Crystal  Symmetry  System  Theory  Remark  Result  experimental value
tetragonal ordered Hf0.8Zr0.2Ni  #123  -  r2SCAN  -  density 11.54 g cm⁻³; average nearest-neighbor distance 2.707 angstrom; a-axis lattice constant 3.143 angstrom; c-axis lattice parameter 16.00 angstrom; average first-shell bond length around the Ni site 2.845 angstrom  -
hexagonal Ti6CuGa2  #189  -  HSE06  -  calculated bandgap energy 0.00 eV  -
Ca2SrCuO4  Cmmm  -  TPSS  doubtful: it includes the strain energy of another functional's geometry  formation enthalpy -2.01 eV atom⁻¹  -
ZrTaSTe3  P3m1  -  HSE06+D3(BJ)  -  elastic modulus C33 73.01 GPa; elastic modulus C44 31.41 GPa; ν_VRH 0.212  -
tetragonal LuVNO  #123  -  PBEsol  doubtful: the gap is so narrow that the bands may be crossed or inverted  calculated bandgap energy 0.12 eV  -
monoclinic C8H18N2Te4  #12  under 0.5 GPa pressure  HSE06+D3(BJ)  -  minimum optical phonon frequency ω_min at the Γ point (imaginary modes negative) -52.65 cm⁻¹  -
monoclinic CrPTe3  #12  -  r2SCAN  -  net spin moment 0.54 μB/atom  -
YZn2AlGa  Pma2  -  r²SCAN-L  doubtful: it includes the strain energy of another functional's geometry  formation enthalpy -0.43 eV atom⁻¹  -
tetragonal Ta2Ru4CoNi  #123  ε_[001] = -1%, uniaxial  CHGNet 0.3.0 (machine-learned potential)  doubtful: it relaxed to a cell whose proportions differ from the given one's by over 8%  average volume per atom 14.2 Å³ per atom  -
tetragonal Y4Rh3Pt  #123  (110) biaxial strain, ε = +3%  PBEsol  -  average volume per atom 20.2 Å³ per atom  -
PbSi4C4Sn  Cm  -  PBEsol  -  average volume per atom 13.6 Å³ per atom  -
rhombohedral Li5HF4  #166  (0001) biaxial strain, ε = +4.5%  PET-MAD-S 1.6+D3(BJ) (machine-learned potential)  -  average volume per atom 8.4 Å³ per atom  -
BaAg2As2  I4/mmm  at 4 GPa  TM  -  average volume per atom 21.5 Å³ per atom  BaAg2As2 (I4/mmm) at ambient pressure: volume = 23.02 Å³/atom (295 K, diffraction)
tetragonal Ac2HfN2S2  #139  uniaxial [001] strain of +3%, laterally clamped  r2SCAN  -  calculated bandgap energy 1.41 eV  -
rhombohedral LuAuTe2  #166  -  HSE06  doubtful: it includes the strain energy of another functional's geometry  formation enthalpy -0.78 eV atom⁻¹  -
hexagonal LuNi3Si2  #191  (0001) biaxial strain, ε = +1%  r2SCAN  -  strain perpendicular to the (0001) plane -0.602 %  -
monoclinic SrHOCl  #12  -  HSE06  -  minimum distance from Sr to any other atom 2.474 angstrom  -
OsRhPtNi  Pmmm  -  MACE-MPA-0 (machine-learned potential)  -  average volume per atom 13.8 Å³ per atom  -
hexagonal PtNi7  #187  -  PBEsol  -  formation enthalpy 0.01 eV atom⁻¹  -
orthorhombic Ni5Au3  #65  -  MS-B86bl  doubtful: it includes the strain energy of another functional's geometry  formation enthalpy 0.09 eV atom⁻¹  -
cubic Sn3As4  #215  under 3 GPa pressure  r2SCAN  -  harmonic average of the effective mass of holes over crystal directions 0.352 m_0  -
HfZrSn2S8  P2/m  -  rev-vdW-DF2  -  average volume per atom 22.8 Å³ per atom  -
Fe2CoNi9  P4/mmm  -  LDA  -  average volume per atom 10.2 Å³ per atom  -
hexagonal Nb6FeSb2  #189  cell parameters taken from Zr6FeSb2  AM05  -  electronic density of states near the Fermi level (within about 0.2 eV) 0.943 states/eV per atom  -